Benchmark for Rb3MnF7 (P4/mbm)

Lattice constant a
- calculated, PBE+U: 8.216 Å
- experiment: 8.05 Å (diffraction)

Volume
- calculated, HSE06: 17.81 Å³/atom
- calculated, r2SCAN+U: 17.06 Å³/atom
- calculated, PBE+U: 18.37 Å³/atom
- experiment: 17.35 Å³/atom (diffraction)

Lattice constant c
- calculated, PBE+U: 5.988 Å
- experiment: 5.89 Å (diffraction)